Computed values

crystal & space group & system & measured & method & remark & result \\
\hline
BPH & P3m1 & Si on P's site & - & the study of a defect (r²SCAN+rVV10, against HSE06's band edges) & - & defect formation energy E$_f$ (E$_F$ at midgap, most favorable chemical potentials) 0.31 eV \\
Sr$_3$Sc$_2$O$_6$ & I4/mmm & - & - & r2SCAN meta-GGA & - & V/N 15.0 Å³ per atom \\
CuScNb$_7$TcO$_{21}$ & P1 & - & - & r2SCAN meta-GGA & - & heat of formation -2.67 eV atom⁻¹ \\
MgO & R$\bar{3}$m & (01$\bar{1}$8) facet & MgO (Fm-3m): mean surface energy = 1 J/m² (298 K, in vacuum) & r2SCAN meta-GGA & - & surface energy γ 1.93 J/m2 \\
NaNd$_2$FeO$_6$ & P2$_1$ & - & - & r²SCAN+U & 4f moments left out & maximum local moment m$_{max}$ 2.72 μ_B; J$_s$ 0.00 T; ferromagnetic stabilization energy relative to the lowest competing magnetic order -3 meV per magnetic atom \\
Y$_3$Ni$_{13}$Ru$_2$ & Cmmm & (210) facet & - & r2SCAN meta-GGA & - & surface energy γ 2.11 J/m2 \\
KTlGaAlSe4 & I222 & - & - & HSE06 hybrid DFT & - & net spin moment 0.00 μB/atom \\
CaScAl$_3$O$_7$ & Cc & - & - & HSE06 with spin-orbit coupling where it matters, at 300 K & - & conduction-band DOS effective mass from HSE06 0.49 m_e \\
Na$_2$ZnGeO$_4$ & Pc & - & volume = 13.26 Å³/atom (diffraction) & r2SCAN meta-GGA & - & V/N 13.2 Å³ per atom \\
Sr$_5$Ca$_2$Mg$_4$O$_5$N$_4$ & R3m & - & - & HSE06 hybrid DFT & - & theoretical direct band gap 3.43 eV \\
K3V(O2)4 & I-42m & - & - & r2SCAN meta-GGA & - & net spin moment 0.00 μB/atom \\
AgMg$_2$ScTe$_4$ & I$\bar{4}$2m & - & - & r2SCAN meta-GGA & - & bulk modulus B 39 GPa \\
BaAl$_2$ZrO$_6$ & C2/c & (001) facet & - & the study of adsorption in HSE06+D4 (starting from r²SCAN's structures) & - & energy change on fluorine adsorption using the HSE06 hybrid functional with Grimme's D4 dispersion 2.39 eV \\
AuHf8C4SeBr7 & P3m1 & - & - & DFT (PBEsol) & - & density ρ 8.96 g/cm³; energy relative to the most stable decomposition products 121 meV per atom; Fermi-level density of states 0.23 per eV per atom \\
Ac$_4$Bi$_2$MgO$_4$ & I4/mmm & - & - & HSE06 hybrid DFT & - & theoretical direct band gap 0.75 eV \\
TeSe & P1 & - & Se0.5Te0.5 (alloy, P3121): optical gap = 0.75 eV (approximate, nominal composition, optical absorption) & HSE06 hybrid DFT & - & theoretical band gap 1.02 eV \\
Ni9Zn2Ga6Al & P1 & - & - & r2SCAN meta-GGA & - & V/N 11.8 Å³ per atom \\
BiNiO$_3$ & R3 & - & - & r²SCAN+U & - & density ρ 8.51 g/cm³; energy relative to the most stable decomposition products 37 meV per atom \\
ThZnAsN & R$\bar{3}$m & neutral missing nitrogen atom & - & r2SCAN meta-GGA & unsure & net moment change per monovacancy (ΔM$_{vac}$) 0.00 μ_B \\
(NH$_4$)$_2$Cd$_4$ClF$_9$ & P2$_1$/m & - & - & r2SCAN meta-GGA & - & bulk modulus B 59 GPa \\
CrB-type HfAl & Cmcm & (011) facet & - & r2SCAN meta-GGA & - & work function Φ 3.90 eV \\
L12 YAl$_3$ & Pm$\bar{3}$m & - & YAl3 (hexagonal, high-temperature): density = 3.6 g/cm³ & r2SCAN meta-GGA & - & density ρ 3.69 g/cm³; energy relative to the most stable decomposition products 29 meV per atom; Fermi-level density of states 0.27 per eV per atom \\
NaSrPd$_4$Si$_4$ & P4/mmm & - & - & r2SCAN meta-GGA & - & theoretical band gap 0.00 eV \\
MnPO$_4$ & C2/c & - & MnPO4 (purpurite, Pnma): density = 3.4 g/cm³ & r²SCAN+U & - & density ρ 3.76 g/cm³; energy relative to the most stable decomposition products -35 meV per atom \\